{"compound": "NbMoS4", "space_group": "Pmmn", "system": "atomically thin sheet, 2 layers", "method": "HSE06+D3(BJ)", "calculated E_gap [eV]": 0.00}
{"compound": "Hf2TiSe6", "space_group": "C2/m", "method": "HSE06+D3", "calculated E_gap [eV]": 0.67}
{"compound": "Y3AgZn2", "space_group": "P4/mmm", "system": "(101) facet, 10.1 Å film", "method": "HSE", "calculated E_gap [eV]": 0.00}
{"compound": "La2CoPtO6", "space_group": "P21/c", "method": "r²SCAN", "calculated E_gap [eV]": 1.34}
{"compound": "Sr3Al2As4", "space_group": "C2/c", "method": "r²SCAN0", "calculated E_gap [eV]": 2.65}
{"compound": "Pt2Ni", "space_group": "I4/mmm", "system": "(001) facet, 16.5 Å film", "method": "HSE", "calculated E_gap [eV]": 0.00}
{"compound": "BaMnFeP2", "space_group": "I-4m2", "system": "(100) facet, 7.6 Å film", "method": "r²SCAN+rVV10", "calculated E_gap [eV]": 0.00}
{"compound": "Pt3Zn2", "space_group": "R-3m", "method": "r²SCAN", "calculated E_gap [eV]": 0.00}
{"compound": "NaAlSe2", "space_group": "I-42d", "system": "(110) facet, 7.0 Å film", "method": "MVS", "calculated E_gap [eV]": 3.73}
{"compound": "Ta2ReS5Se", "space_group": "Cm", "method": "HISS+SOC", "calculated E_gap [eV]": 0.00}
{"compound": "Ba2SrMnS6", "space_group": "Fm-3m", "method": "HSE", "calculated E_gap [eV]": 0.00}
{"compound": "AlBiS2", "space_group": "R-3m", "system": "(11-20) facet, 7.0 Å film", "method": "GGA-PBEsol", "calculated E_gap [eV]": 0.34}
{"compound": "Sr2Pb", "space_group": "Pnma", "system": "(001) surface, 20.2 Å film", "method": "HSE", "remark": "doubtful: the gap is so narrow that the bands may be crossed or inverted", "calculated E_gap [eV]": 0.12}
{"compound": "SnGe2", "space_group": "Imma", "system": "(110) facet, 11.9 Å film, hydrogen-capped", "method": "HSEsol", "calculated E_gap [eV]": 1.24}
{"compound": "ZrTa2", "space_group": "P63/mmc", "system": "(10-10) facet, 9.6 Å film", "method": "GGA-PBEsol", "calculated E_gap [eV]": 0.00}
{"compound": "MgLaPd2Al", "space_group": "P4/nmm", "system": "(100) facet, 12.8 Å film", "method": "MVS", "calculated E_gap [eV]": 0.00}
{"compound": "Cs2MnBr6", "system": "(111) film, about 12 Å thick (on the ordered crystal's own axes)", "method": "HSE", "calculated E_gap [eV]": 1.40}
{"compound": "ScAlGe", "space_group": "C2/m", "method": "HSE", "calculated E_gap [eV]": 0.00}
{"compound": "Ta2RuPt", "space_group": "I4/mmm", "method": "HSE", "calculated E_gap [eV]": 0.00}
{"compound": "YPdNiIn", "system": "(110) film, about 9 Å thick, with Pb for the outermost In", "method": "HISS+SOC", "calculated E_gap [eV]": 0.00}
{"compound": "Ca3Pd2Au", "system": "(110) slab, about 7 Å thick, with Hg for the outermost Au", "method": "HSE", "calculated E_gap [eV]": 0.00}
{"compound": "Y3Mn4Sn4", "space_group": "Immm", "method": "PBEsol+DMFT", "calculated E_gap [eV]": 0.00}
{"compound": "gamma-magnesium orthogermanate", "method": "GW (G0W0 from HSE06)", "calculated E_gap [eV]": 6.49, "lab value": "Mg2GeO4 (spinel, Fd-3m): optical gap = 5.1 eV (film, spectroscopic ellipsometry)"}
{"compound": "HfV2Ga4", "space_group": "I4/mmm", "system": "(101) facet, 4.0 Å film", "method": "r²SCAN+D3(BJ)-ATM+SOC", "calculated E_gap [eV]": 0.00, "lab value": "bulk HfV2Ga4 (I4/mmm): band gap = 0 eV (a metal, no gap)"}
{"compound": "IrCoGe2", "space_group": "Fm-3m", "system": "(110) surface, 6.3 Å film", "method": "DFT-LDA", "calculated E_gap [eV]": 0.00}
{"compound": "Sr3Pd2Ge4", "space_group": "C2/m", "method": "HSE", "calculated E_gap [eV]": 0.00}
{"compound": "Zr3C2N", "space_group": "C2/m", "method": "r²SCAN", "calculated E_gap [eV]": 0.00}
{"compound": "CaMg2Cu2", "space_group": "C2/m", "system": "(010) facet, 8.1 Å film", "method": "HSE", "calculated E_gap [eV]": 0.00}
{"compound": "NaLiBe2P2", "space_group": "P-3m1", "system": "(11-20) facet, 9.1 Å film", "method": "HSEsol", "calculated E_gap [eV]": 2.02}
{"compound": "NbMo3", "space_group": "Fm-3m", "system": "(110) facet, 4.5 Å film", "method": "r²SCAN", "calculated E_gap [eV]": 0.00}
{"compound": "PTe", "space_group": "C2/m", "method": "HSE06+D3(BJ)", "calculated E_gap [eV]": 0.00}
{"compound": "V2AlFe5", "space_group": "C222", "method": "GGA-PBEsol", "remark": "doubtful", "calculated E_gap [eV]": 0.00}